Compound; Space group; System; Theory; Remark; Highest Γ-point phonon frequency [cm-1]; experiment
Zn4W3Ti3; Amm2, No. 38; -; PET-OMAD-S (machine-learned potential); without LO-TO splitting; 359; -
Hg2PH; R3m; -; PET-MAD-S 1.6 (machine-learned potential); without LO-TO splitting; 1183; -
In2PAs; R3m, No. 160; -; GGA-PBEsol; without LO-TO splitting; 304; -
NbTaNa2O6; R3, No. 146; -; GGA-PBE; without LO-TO splitting; 766; -
orthorhombic silicon(IV) selenide; -; under biaxial strain of -0.75% in the (001) plane; PBEsol+D3; "doubtful: it relaxed to a cell whose proportions differ from the given one's by over 8%; without LO-TO splitting"; 506; unstrained SiSe2 (bulk chain structure of edge-sharing tetrahedra, Ibam): highest zone-centre phonon = 515 cm⁻¹ (Raman)
Sr3SbCl3; Pm-3m, No. 221; -; GGA-PBEsol; without LO-TO splitting; 185; -
SnCdSi2O7; C2, No. 5; -; MACE-MPA-0 (machine-learned potential); without LO-TO splitting; 1027; -
w-BN; P63mc; -; GGA-PBE; without LO-TO splitting; 1111; BN (hexagonal, P63/mmc): highest zone-centre phonon = 1370 cm⁻¹ (Lorentz oscillator parameters from literature infrared data)
HfTiO4; F-43m, No. 216; cell parameters taken from GeHfO4; LDA; without LO-TO splitting; 1101; -
lanthanum carbide; I4/mmm, No. 139; cell parameters taken from YC2; r²SCAN; without LO-TO splitting; 1790; -
fluorite cadmium(II) fluoride; -; -; r²SCAN; without LO-TO splitting; 312; highest zone-centre phonon = 315 cm⁻¹ (300 K, Raman scattering)
tin antimonide; P6/mmm, No. 191; pressure: 1.5 GPa; PET-OMat-S (machine-learned potential); without LO-TO splitting; 123; -
SnSi7; P-43m, No. 215; under biaxial strain of +1% in the (001) plane; AM05; without LO-TO splitting; 468; -
Ga2PN; P-4m2, No. 115; pressure: 2 GPa; GGA-PBEsol; without LO-TO splitting; 502; -
AlTlRb6O6; Cm, No. 8; -; SevenNet-l3i5 (machine-learned potential); without LO-TO splitting; 648; -
Al2SeS; -; 2D slab; r²SCAN; without LO-TO splitting; 496; -
RbBr; Pm-3m; -2% biaxial strain in the (001) plane; LDA; without LO-TO splitting; 97; RbBr (Fm-3m): highest zone-centre phonon = 88 cm⁻¹ (film, far-infrared transmission)
Ga2MgAs2; Cmmm, No. 65; -; PET-OMAD-S (machine-learned potential); without LO-TO splitting; 226; -
Al4TeSe2S; P3m1, No. 156; -; PBE+D3(BJ); without LO-TO splitting; 461; -
TaNbAs2; Pm; -; PET-OMAD-S (machine-learned potential); without LO-TO splitting; 289; -
boron monoarsenide; P6_3/mmc, No. 194; under biaxial strain of +3% in the (0001) plane, other dimensions fixed; GFN1-xTB (tight binding); without LO-TO splitting; 713; unstrained BAs (zinc blende, F-43m): highest zone-centre phonon = 698 cm⁻¹ (single crystal, 294 K, Raman spectroscopy)
Au3CsO2; P-3m1, No. 164; -; GGA-PBE; without LO-TO splitting; 528; -
NiPd2IrSi2; P3m1, No. 156; -; PET-OMat-S (machine-learned potential); without LO-TO splitting; 381; -
rhombohedral molybdenum(IV) sulfide; -; under biaxial strain of +2.25% in the (0001) plane; LDA; without LO-TO splitting; 459; unstrained MoS2 (P63/mmc): highest zone-centre phonon = 470 cm⁻¹ (300 K, infrared reflectivity)